{"compound": "GGG", "space_group": "#230", "method": "PBE0", "isotropic shear modulus [GPa]": 88.0, "isotropic Young's modulus [GPa]": 226, "isotropic Poisson's ratio": 0.281, "elastic constant C11 [GPa]": 284, "elastic constant C12 [GPa]": 116, "elastic constant C13 [GPa]": 116, "lab value": "shear modulus 88.3 GPa (garnet, 298 K, Hill average of single-crystal stiffnesses), Young's modulus 225 GPa (garnet, single crystal), Poisson's ratio 0.28 (garnet, single crystal), C11 285 GPa (garnet, single crystal, 298 K), C12 116 GPa (garnet)"}
{"compound": "barium zinc fluoride", "space_group": "#36", "method": "B3LYP", "isotropic shear modulus [GPa]": 24.4, "isotropic Young's modulus [GPa]": 64.4, "isotropic Poisson's ratio": 0.319, "elastic constant C11 [GPa]": 124, "elastic constant C12 [GPa]": 41.7, "elastic constant C13 [GPa]": 63.9}
{"compound": "rutile TiO2", "space_group": "P42/mnm", "method": "r2SCAN0", "isotropic shear modulus [GPa]": 133, "isotropic Young's modulus [GPa]": 341, "isotropic Poisson's ratio": 0.280, "elastic constant C11 [GPa]": 324, "elastic constant C12 [GPa]": 216, "elastic constant C13 [GPa]": 182, "lab value": "shear modulus 112.4 GPa (rutile, 298 K, isotropic average), Young's modulus 293 GPa (rutile), Poisson's ratio 0.28 (296 K, purity 99.6%, sample density 4.01 g/cm3), C11 267.4 GPa (rutile, single crystal), C12 177.96 GPa (rutile, single crystal, 298 K), C13 149 GPa (rutile, single crystal, 293 K)"}
{"compound": "AlB2-type hafnium diboride", "method": "r2SCAN+D3", "isotropic shear modulus [GPa]": 260, "isotropic Young's modulus [GPa]": 586, "isotropic Poisson's ratio": 0.128, "elastic constant C11 [GPa]": 634, "elastic constant C12 [GPa]": 63.7, "elastic constant C13 [GPa]": 126, "lab value": "shear modulus 228 GPa, Young's modulus 500 GPa (AlB2 type), Poisson's ratio 0.12 (polycrystal)"}
{"compound": "B2 TiNi", "space_group": "Pm-3m", "method": "optB86b-vdW", "isotropic shear modulus [GPa]": 27.2, "isotropic Young's modulus [GPa]": 77.4, "isotropic Poisson's ratio": 0.425, "elastic constant C11 [GPa]": 186, "elastic constant C12 [GPa]": 163, "elastic constant C13 [GPa]": 163, "lab value": "Young's modulus 83 GPa (austenite), Poisson's ratio 0.33 (austenite), C11 180 GPa (B2), C12 150 GPa (B2); TiNi (phase not stated): shear modulus 27 GPa (parent (austenite) phase)"}
{"compound": "Be4Si2O7(OH)2", "space_group": "#36", "method": "vdW-DF3-opt2", "isotropic shear modulus [GPa]": 75.2, "isotropic Young's modulus [GPa]": 167, "isotropic Poisson's ratio": 0.110, "elastic constant C11 [GPa]": 207, "elastic constant C12 [GPa]": 7.7, "elastic constant C13 [GPa]": 22.8}
{"compound": "rhombohedral tetraboron carbide", "method": "BEEF-vdW", "isotropic shear modulus [GPa]": 180, "isotropic Young's modulus [GPa]": 426, "isotropic Poisson's ratio": 0.185, "elastic constant C11 [GPa]": 500, "elastic constant C12 [GPa]": 108, "elastic constant C13 [GPa]": 71.1, "lab value": "shear modulus 190 GPa (300 K), Young's modulus 450 GPa (technical ceramic), Poisson's ratio 0.17 (ceramic, hot pressed)"}
{"compound": "CsCl-type thallium monobromide", "space_group": "#221", "method": "rVV10", "isotropic shear modulus [GPa]": 10.6, "isotropic Young's modulus [GPa]": 28.1, "isotropic Poisson's ratio": 0.327, "elastic constant C11 [GPa]": 43.5, "elastic constant C12 [GPa]": 19.0, "elastic constant C13 [GPa]": 19.0, "lab value": "shear modulus 8.9 GPa, Young's modulus 23 GPa, Poisson's ratio 0.324 (CsCl type, single crystal, 293 K, Hill average of single-crystal constants, ultrasonic pulse), C11 37.34 GPa (single crystal, 300 K), C12 14.8 GPa (cubic, single crystal, 298 K)"}
{"compound": "barium manganese tetrafluoride", "space_group": "#36", "method": "BEEF-vdW", "isotropic shear modulus [GPa]": 19.7, "isotropic Young's modulus [GPa]": 52.2, "isotropic Poisson's ratio": 0.325, "elastic constant C11 [GPa]": 110, "elastic constant C12 [GPa]": 32.5, "elastic constant C13 [GPa]": 50.3}
{"compound": "Sr2Co2O5", "space_group": "Ima2", "method": "r2SCAN+rVV10", "isotropic shear modulus [GPa]": 48.7, "isotropic Young's modulus [GPa]": 128, "isotropic Poisson's ratio": 0.313, "elastic constant C11 [GPa]": 161, "elastic constant C12 [GPa]": 95.3, "elastic constant C13 [GPa]": 78.6}
{"compound": "sursassite Mn2Al3Si3O11(OH)3", "method": "B3LYP", "isotropic shear modulus [GPa]": 77.2, "isotropic Young's modulus [GPa]": 193, "isotropic Poisson's ratio": 0.252, "elastic constant C11 [GPa]": 206, "elastic constant C12 [GPa]": 83.0, "elastic constant C13 [GPa]": 79.6}
{"compound": "Cr3Si-type V3Ge", "method": "rVV10", "isotropic shear modulus [GPa]": 51.2, "isotropic Young's modulus [GPa]": 141, "isotropic Poisson's ratio": 0.372, "elastic constant C11 [GPa]": 258, "elastic constant C12 [GPa]": 147, "elastic constant C13 [GPa]": 147, "lab value": "C11 297 GPa, C12 108.2 GPa (A15, single crystal, 298 K)"}
{"compound": "indium mononitride", "method": "PBE+D3", "isotropic shear modulus [GPa]": 52.6, "isotropic Young's modulus [GPa]": 139, "isotropic Poisson's ratio": 0.320, "elastic constant C11 [GPa]": 206, "elastic constant C12 [GPa]": 100, "elastic constant C13 [GPa]": 82.9, "lab value": "C12 104 GPa (wurtzite, 300 K); InN (P63mc): C11 225 GPa (film, grazing-incidence inelastic x-ray scattering), C13 108 GPa (film, grazing-incidence inelastic x-ray scattering)"}
{"compound": "alpha-diiron trioxide", "space_group": "#167", "method": "HSE06+D3", "isotropic shear modulus [GPa]": 96.7, "isotropic Young's modulus [GPa]": 254, "isotropic Poisson's ratio": 0.313, "elastic constant C11 [GPa]": 379, "elastic constant C12 [GPa]": 181, "elastic constant C13 [GPa]": 148, "lab value": "shear modulus 91 GPa (hematite, 298 K, isotropic average), Young's modulus 228 GPa (298 K), Poisson's ratio 0.308 (hematite, polycrystal, 298 K, ultrasonic interferometry), C11 355.9 GPa (single crystal, 298 K, ultrasonic)"}
{"compound": "C15 yttrium dialuminide", "method": "BEEF-vdW", "isotropic shear modulus [GPa]": 63.4, "isotropic Young's modulus [GPa]": 152, "isotropic Poisson's ratio": 0.196, "elastic constant C11 [GPa]": 179, "elastic constant C12 [GPa]": 35.2, "elastic constant C13 [GPa]": 35.2, "lab value": "C11 171 GPa"}
{"compound": "chalcopyrite copper gallium ditelluride", "space_group": "#122", "method": "r2SCAN0", "isotropic shear modulus [GPa]": 29.0, "isotropic Young's modulus [GPa]": 74.2, "isotropic Poisson's ratio": 0.278, "elastic constant C11 [GPa]": 80.5, "elastic constant C12 [GPa]": 42.0, "elastic constant C13 [GPa]": 43.5, "lab value": "Young's modulus 60.4 GPa (chalcopyrite, ultrasound)"}
{"compound": "β-HfB2O5", "method": "rVV10", "isotropic shear modulus [GPa]": 135, "isotropic Young's modulus [GPa]": 338, "isotropic Poisson's ratio": 0.248, "elastic constant C11 [GPa]": 389, "elastic constant C12 [GPa]": 137, "elastic constant C13 [GPa]": 106}
{"compound": "sillenite Bi12GeO20", "method": "DFT-HSE06", "isotropic shear modulus [GPa]": 28.9, "isotropic Young's modulus [GPa]": 74.2, "isotropic Poisson's ratio": 0.283, "elastic constant C11 [GPa]": 119, "elastic constant C12 [GPa]": 26.1, "elastic constant C13 [GPa]": 26.1, "lab value": "shear modulus 34.95 GPa (cubic, single crystal, 295 K, Hill average of single-crystal constants, adiabatic, resonance), Young's modulus 82 GPa, Poisson's ratio 0.28, C11 128 GPa (single crystal, 300 K), C12 30.5 GPa (point group 23, single crystal)"}
{"compound": "rock-salt ZrC", "space_group": "Fm-3m", "method": "DFT-PBE", "isotropic shear modulus [GPa]": 162, "isotropic Young's modulus [GPa]": 392, "isotropic Poisson's ratio": 0.207, "elastic constant C11 [GPa]": 461, "elastic constant C12 [GPa]": 104, "elastic constant C13 [GPa]": 104, "lab value": "shear modulus 165 GPa (NaCl type), Young's modulus 382 GPa (cubic, 293 K), Poisson's ratio 0.196 (cubic, 293 K, polycrystal average from single-crystal data), C11 472 GPa (single crystal, 298 K, carbon-deficient, ZrC0.89 to ZrC0.94), C12 98.7 GPa (rock salt, single crystal)"}
{"compound": "manganese(II) aluminate spinel", "space_group": "#227", "method": "revPBE+D3", "remark": "D3 may have made this false", "isotropic shear modulus [GPa]": 73.1, "isotropic Young's modulus [GPa]": 194, "isotropic Poisson's ratio": 0.326, "elastic constant C11 [GPa]": 257, "elastic constant C12 [GPa]": 151, "elastic constant C13 [GPa]": 151, "lab value": "shear modulus 88.7 GPa (single crystal, Brillouin scattering), C11 271.3 GPa (single crystal, Brillouin scattering), C12 164.8 GPa (single crystal, Brillouin scattering)"}
{"compound": "molybdenum", "method": "rev-vdW-DF2", "isotropic shear modulus [GPa]": 122, "isotropic Young's modulus [GPa]": 318, "isotropic Poisson's ratio": 0.304, "elastic constant C11 [GPa]": 477, "elastic constant C12 [GPa]": 166, "elastic constant C13 [GPa]": 166, "lab value": "shear modulus 120 GPa (bcc), Young's modulus 320 GPa (fiber), Poisson's ratio 0.293 (bcc), C11 455 GPa (single crystal), C12 167.6 GPa (single crystal, 300 K, adiabatic)"}
{"compound": "tetragonal barium tungsten oxide", "method": "revTPSS", "isotropic shear modulus [GPa]": 24.0, "isotropic Young's modulus [GPa]": 63.3, "isotropic Poisson's ratio": 0.319, "elastic constant C11 [GPa]": 91.7, "elastic constant C12 [GPa]": 53.4, "elastic constant C13 [GPa]": 40.4}
{"compound": "chalcopyrite cadmium tin diarsenide", "method": "revPBE+D3", "isotropic shear modulus [GPa]": 22.1, "isotropic Young's modulus [GPa]": 58.3, "isotropic Poisson's ratio": 0.322, "elastic constant C11 [GPa]": 73.3, "elastic constant C12 [GPa]": 45.7, "elastic constant C13 [GPa]": 45.8, "lab value": "Young's modulus 75 GPa"}
{"compound": "rock-salt SnTe", "space_group": "Fm-3m", "method": "vdW-DF3-opt2", "isotropic shear modulus [GPa]": 29.1, "isotropic Young's modulus [GPa]": 71.4, "isotropic Poisson's ratio": 0.227, "elastic constant C11 [GPa]": 128, "elastic constant C12 [GPa]": 1.5, "elastic constant C13 [GPa]": 1.5, "lab value": "shear modulus 20.8 GPa (isotropic average of measured elastic constants), Young's modulus 51.2 GPa (ultrasonic pulse echo), Poisson's ratio 0.3 (ultrasonic pulse echo), C11 109.3 GPa (298 K), C12 2.1 GPa (cubic, 293 K)"}